First-principles data

C18H15BrF3NO in P1 by LDA (remark: doubtful: it includes the strain energy of another functional's geometry) → formation energy -0.30 eV/atom
Eu5W2B6 in R-3m, rhombohedral by PBE+U → formation energy 0.04 eV/atom
LaCdIn in P63mc, hexagonal by PBEsol+D3(BJ) (remark: doubtful: it includes the strain energy of another functional's geometry) → formation energy -0.48 eV/atom
Re3HfS4Te4 in R3m, rhombohedral by MACE-MPA-0 (machine-learned potential) → formation energy -0.57 eV/atom
Mg2SnS4 in Cmc21, orthorhombic by PBEsol → formation energy -0.97 eV/atom
SnSi7C2 in Cm, monoclinic by PBEsol → formation energy 0.25 eV/atom
Mn4SnC2As in P-6m2, hexagonal by r²SCAN (remark: not the ground state; doubtful) → formation energy -0.04 eV/atom
Pb5SSe3Te in I4mm, tetragonal by PBEsol → formation energy -0.48 eV/atom
Ni4AgGa in Cmmm, orthorhombic by r²SCAN → formation energy 0.04 eV/atom
CuTlSe2 in P-4m2 by r²SCAN → formation energy -0.30 eV/atom [experimental value: CuTlSe2 (I-42d): formation enthalpy -97.22 kJ/mol (298 K, EMF with liquid electrolyte)]
SrMgNiPdSi2 in P21/m, monoclinic by HSE06 (remark: doubtful: it includes the strain energy of another functional's geometry) → formation energy -0.61 eV/atom
Ga7As3Sb4 in R3, rhombohedral by SOGGA11 (remark: doubtful: it includes the strain energy of another functional's geometry) → formation energy -0.10 eV/atom